First-principles data

formula; space group; system; experiment; method; mean atomic volume [Å^3/atom]
monoclinic NaAgLuF5; Pm, no. 6; -; -; DFT (r2SCAN); 13.5
Na2HfO3; P63/mcm; -; -; DFT (PBE); 13.3
defect chalcopyrite HgIn2Te4; -; -; volume = 33.81 Å³/atom (diffraction); HSEsol; 34.4
monoclinic Sr2ZrCl8; P21/c, no. 14; -; -; r²SCAN+rVV10; 28.9
Rb3LuCl6; R-3; -; -; DFT (PBE); 38.1
tetragonal KBa4Sb3O; I4/mcm, no. 140; -; -; r²SCAN+rVV10; 35.9
hexagonal KCdSb; P63/mmc, no. 194; -; -; r²SCAN+rVV10; 33.5
cubic Hf2FeNi; Fm-3m, no. 225; without spin polarization; -; DFT (r2SCAN); 15.5
monoclinic Cl2·2H2O; Cm, no. 8; -; -; r²SCAN+D4; 15.0
triclinic ordered AsCl6Br; P-1, no. 2; -; -; PBE+D3; 31.2
SrPt; Cmcm; -; -; DFT (PBE); 27.0
BaCd(CO3)2; R-3c; -; -; hybrid DFT (HSE06); 14.0
rhombohedral Ni4Co3MnO8; R-3m, no. 166; -; -; DFT (r2SCAN); 9.4
Ba2FeGeO6; R-3m; -; -; r²SCAN+U; 13.1
tetragonal RaBr2; P42/mnm, no. 136; -; -; r²SCAN+rVV10; 48.8
hexagonal LuAlO3; P63/mmc, no. 194; -; -; hybrid DFT (HSE06); 11.3